{"formula": "TlZnSbBr6", "sg": "P312, No. 149", "xc": "DFT (PBEsol)", "calculated density [g/cm^3]": 4.831, "mean nearest-neighbour distance [Å]": 2.703, "lattice constant a [Å]": 6.971, "c lattice constant [Å]": 7.113, "average distance from the Zn site to its 6 nearest neighbors [Å]": 2.610}
{"formula": "Fe5Co2Pd", "sg": "I-4m2, No. 119", "case": "biaxially strained by +1.5% in the (001) plane", "xc": "r2SCAN meta-GGA", "magnetization M [μB/atom]": 2.23}
{"formula": "Y3As2Bi", "sg": "P-3m1", "case": "P-3m1 order with 17% unlike pairs", "xc": "r2SCAN meta-GGA", "ΔE_f [eV per atom]": -1.59}
{"formula": "9R Li", "sg": "R-3m", "measured": "volume 21.06 Å³/atom (20 K, diffraction)", "xc": "MACE-MPA-0 (machine-learned potential)", "V/N [Å3/atom]": 20.0}
{"formula": "CoSn2Si2", "sg": "C2/m", "xc": "r2SCAN meta-GGA", "V/N [Å3/atom]": 18.5}
{"formula": "Sb2TeO6", "sg": "Ccce", "xc": "r2SCAN meta-GGA", "remark": "doubtful", "hole effective mass (harmonic mean over directions) [mₑ]": 1.403}
{"formula": "LaIrFeB2", "sg": "I-4m2, No. 119", "xc": "DFT (PBEsol)", "density of electronic states g(E) within roughly 0.2 eV on either side of the Fermi level [states/eV per atom]": 0.460}
{"formula": "Mn4Se2STe", "sg": "I-42m", "case": "on the lattice of Zn4Se2STe", "xc": "r2SCAN meta-GGA", "theoretical band gap [eV]": 0.00}
{"formula": "FeAlSi2", "sg": "Cmcm", "case": "+1.5% uniaxial strain along [001]", "xc": "r2SCAN meta-GGA", "d_max from Al to its first coordination shell [Å]": 2.862, "mean ε_trans [%]": -0.356}
{"formula": "Sn2TiTe6", "sg": "C2/m, No. 12", "xc": "MACE-MPA-0 (machine-learned potential)", "remark": "doubtful: it includes the strain energy of another functional's geometry", "ΔE_f [eV per atom]": -0.32}
{"formula": "Ti4Co5Al", "sg": "P4/mmm, No. 123", "xc": "DFT (PBEsol)", "calculated density [g/cm^3]": 6.886, "mean nearest-neighbour distance [Å]": 2.513, "lattice constant a [Å]": 2.911, "c lattice constant [Å]": 14.60, "average distance from the Co site to its 8 nearest neighbors [Å]": 2.524}
{"formula": "Hf3Ge2", "sg": "P4/mbm", "case": "at 5 GPa", "xc": "HSE06 hybrid DFT", "V/N [Å3/atom]": 18.2}
{"formula": "La2Pt8NiPd", "sg": "P63/mmc, No. 194", "xc": "r²SCAN+rVV10", "V/N [Å3/atom]": 18.0}
{"formula": "MnPt7Si2", "sg": "I4/mmm", "case": "-2% uniaxial strain along [001]", "xc": "PET-OMat-S (machine-learned potential)", "ΔE vs. the undeformed cell [meV per atom]": 3.655, "applied uniaxial stress (σ > 0 for tension) [GPa]": -3.804}
{"formula": "CsRbIrCl4Br2", "sg": "I-4m2", "case": "+3.6% biaxial strain in the (001) plane, other dimensions held", "xc": "GAM", "remark": "doubtful: the average over energy may be far from the value at the Fermi level itself, and can even change the other way", "density of electronic states g(E) within roughly 0.2 eV on either side of the Fermi level [states/eV per atom]": 0.791}
{"formula": "calcium selenite (CaSeO3)", "sg": "P21/c, No. 14", "xc": "DFT (PBEsol)", "remark": "doubtful", "hole effective mass (harmonic mean over directions) [mₑ]": 3.441}
{"formula": "NbWMoSe6", "sg": "P3m1, No. 156", "xc": "r²SCAN+rVV10", "V/N [Å3/atom]": 21.1}
{"formula": "NiAl2S4", "sg": "C2/m, No. 12", "xc": "AM05", "magnetization M [μB/atom]": 0.00}
{"formula": "enargite-type copper selenophosphate", "measured": "volume 20.39 Å³/atom (diffraction)", "xc": "OFR2", "V/N [Å3/atom]": 20.1}
{"formula": "In2Al4As5Bi", "sg": "P3m1", "xc": "AM05", "V/N [Å3/atom]": 26.1}
{"formula": "Co2In3MnS8", "sg": "R-3m", "xc": "r2SCAN meta-GGA", "density of electronic states g(E) within roughly 0.4 eV on either side of the Fermi level [states/eV per atom]": 0.183, "spin polarization P close to the Fermi level [%]": 59.98, "highest spin moment of any atom [μ_B]": 4.030}
{"formula": "CH7P7O4", "sg": "Pc", "xc": "HSEsol", "theoretical lowest direct band-gap energy E_dir [eV]": 2.350}
{"formula": "GaAs5", "sg": "Cc, No. 9", "xc": "rev-vdW-DF2", "ΔE_f [eV per atom]": 0.06}
{"formula": "LaYIn2O6", "sg": "P4/mmm, No. 123", "xc": "HSE06 hybrid DFT", "theoretical band gap [eV]": 3.02}
{"formula": "CaScS2", "sg": "R-3m, No. 166", "xc": "r2SCAN meta-GGA", "ΔE_f [eV per atom]": -2.27}
{"formula": "Nb6W5Ni", "sg": "Immm", "xc": "DFT-LDA", "density of electronic states g(E) within roughly 0.4 eV on either side of the Fermi level [states/eV per atom]": 0.751}
{"formula": "Al6N5As", "sg": "R3", "xc": "vdW-DF2", "ΔE_f [eV per atom]": -1.23}
{"formula": "MgNbRuAl", "sg": "F-43m", "xc": "N12", "ΔE_f [eV per atom]": -0.30}
{"formula": "CdMgZn3O5", "sg": "P1", "case": "-2.4% uniaxial strain along [010]", "xc": "HSE06 hybrid DFT", "V/N [Å3/atom]": 12.7}
{"formula": "RbGeO", "sg": "I4/mmm, No. 139", "xc": "r2SCAN meta-GGA", "theoretical band gap [eV]": 0.00}
{"formula": "Fe2Sb3", "sg": "R-3c, No. 167", "case": "biaxially strained by -0.75% in the (0001) plane", "xc": "PBEsol+DMFT", "theoretical band gap [eV]": 0.00}
{"formula": "TiMo2S4Te2", "sg": "P3m1, No. 156", "xc": "DFT-LDA", "density of electronic states g(E) within roughly 0.2 eV on either side of the Fermi level [states/eV per atom]": 0.388}